O (Cmme) by r2SCAN+D3(BJ)-ATM -> cell volume per atom 11.9 A^3/atom
MgZnSSe (P4/mmm, tetragonal) by MS-B86bl -> cell volume per atom 18.6 A^3/atom
Ge2C3 (C2/m), on the lattice of Si2C3 by LC-ωPBE -> calculated band gap Eg 6.76 eV
Al2Ga2TeSSe4 (Pm, monoclinic) by rVV10 -> cell volume per atom 24.4 A^3/atom
BaMg5P4 (P-3m1, trigonal), +2.25% uniaxial deformation along [1-100] by r²SCAN -> static relative permittivity 20.1
Sn4HfS4Se6 (P3m1, trigonal), at the lattice parameters of Sn4GeS4Se6 by r2SCAN0 -> calculated lowest direct band-gap energy E_dir 2.680 eV
ScGa3Al4N8 (P3m1, trigonal) by DFT-LDA -> cell volume per atom 11.2 A^3/atom
ZrRuNiIn (F-43m, cubic) by BEEF-vdW -> calculated band gap Eg 0.00 eV
CuCl3 (C2/m, monoclinic), -3.6% uniaxial deformation along [001] by r2SCAN+D3(BJ) -> magnetic moment per atom 0.00 Bohr magnetons per atom
B2NP (R3m, rhombohedral), (10-10) plane strained biaxially by +4.5% by QSGW -> calculated lowest direct band-gap energy E_dir 1.858 eV
CsLuGaF7 (Amm2) by DD-r2SCANH -> calculated lowest direct band-gap energy E_dir 10.27 eV
TiSiO4 (I-4m2, tetragonal) by PBEsol+U -> static relative permittivity 13.6; vs experiment: Ti0.5Si0.5O2 (alloy): static permittivity = 23 (sol-gel film calcined at 600 C, 0.5 kHz to 13 MHz, approximate)
TiHf3S5Se3 (P3m1, trigonal) by r2SCAN+rVV10 -> E_f -1.67 eV per atom
Ge5S2Se6Te2 (P3m1, trigonal) by r2SCAN+rVV10 -> D(E) averaged from about 0.4 eV below to about 0.4 eV above EF 0.346 states/eV per atom
Sn3As2Se3S3 (P1, triclinic) by r²SCAN -> cell volume per atom 27.2 A^3/atom
SnAs (C2/m) by MS1 (remark: doubtful: it includes the strain energy of another functional's geometry) -> E_f -0.04 eV per atom
NaLiSe2 (P-6m2) by TPSS -> E_f -0.90 eV per atom
Cu4SnBi (F-43m, cubic) by r²SCAN (remark: without LO-TO splitting) -> highest phonon wavenumber at q = 0 (without LO–TO splitting) 229 cm⁻¹
Ta2W2MoN5 (P3m1), +0.8% uniaxial strain along [0001] by GGA-PBEsol -> calculated band gap Eg 0.00 eV
MgZn3Te4 (P-4m2) by r²SCAN -> static relative permittivity 9.7
Sb2Se2Te (R3m, rhombohedral) by r2SCAN+D3(BJ) -> cell parameter a 4.113 Å, cell length c 29.53 Å, theoretical density 6.092 g/cc, average nearest-neighbor distance ⟨dNN⟩ 2.903 Å, shortest Te–X distance (X in the first shell) 2.957 Å, maximum distance from Te to its first-shell neighbors 2.957 Å; vs experiment: a = 4.112, c = 29.495 Å (diffraction)
Zr3VRu4 (Im-3m, cubic) by HISS -> D(E) averaged from about 0.4 eV below to about 0.4 eV above EF 0.209 states/eV per atom, spin polarisation near the Fermi level 2.75 %, Γ-point frequency of the computational cell's topmost phonon branch 262.0 cm⁻¹, largest local magnetic moment (spin contribution) 1.978 μ_B, alloy formation enthalpy from the Pm-3m parent compounds VRu and ZrRu -81.13 meV per atom
LuTaO4 (I-4m2, tetragonal) by DFT-LDA (remark: doubtful) -> conduction-band effective mass 0.47 mₑ
BaAl2Cd2 (I4/mmm, tetragonal) by GGA-PBEsol -> basal-plane resistivity scaling figure of merit (ρ0λ) 12.30 10⁻¹⁶ Ω m², ρλ along the c-axis 20.29 10⁻¹⁶ Ω m², Hill-averaged Poisson ratio 0.301, polycrystalline longitudinal sound velocity 3.788 km s⁻¹, vt (polycrystal) 2.021 km s⁻¹, Debye temperature from elastic constants 230.2 K
Al3BP3As (Pmm2, orthorhombic) by r²SCAN -> cell parameter a 3.711 Å, unit-cell parameter b 7.521 Å, cell length c 5.342 Å, theoretical density 2.892 g/cc, average nearest-neighbor distance ⟨dNN⟩ 2.211 Å
Sr3SSe2 (P-3m1, trigonal), +0.5% uniaxial deformation along [1-100] by LAK -> E(ε) − E(0) 0.118 meV per atom, σ (uniaxial, tension positive) 0.359 GPa
ScRu3C (Pm-3m) by DFT-LDA -> D(E) averaged from about 0.2 eV below to about 0.2 eV above EF 0.749 states/eV per atom
PdNi2Tl (P4/mmm) by MACE-MPA-0 (machine-learned potential) -> minimum optical phonon frequency ω_min at the Γ point (imaginary modes negative) 73.24 cm⁻¹
Hf2AlSiGe (Cm, monoclinic) by r²SCAN -> D(E) averaged from about 0.4 eV below to about 0.4 eV above EF 0.368 states/eV per atom, Γ-point frequency of the computational cell's topmost phonon branch 430.5 cm⁻¹, alloy formation enthalpy from the Immm parent compounds Hf2AlSi2 and Hf2AlGe2 4.926 meV per atom
Ti2AuNiAl2 (P-6m2, hexagonal) by GGA-PBEsol -> elastic stiffness constant C33 185.5 GPa, elastic stiffness constant C44 47.40 GPa, isotropically averaged Drude plasma energy 4.316 eV, bare in-plane plasma frequency ωp,ab 2.566 eV, c-axis unscreened plasma energy 6.536 eV, direction-averaged resistivity scaling figure of merit (ρ0λ) 9.559 10⁻¹⁶ Ω m²
InAl4As3Bi2 (Imm2) by r²SCAN -> directionally averaged hole effective mass (harmonic mean) 0.114 mₑ, Hill-averaged shear modulus GH 32.86 GPa, Hill-averaged Young's modulus 82.96 GPa, Hill-averaged Poisson ratio 0.262, polycrystalline longitudinal sound velocity 4.408 km s⁻¹
FrLiCdTeSe (C222_1, orthorhombic) by GGA-PBEsol -> calculated lowest direct band-gap energy E_dir 1.444 eV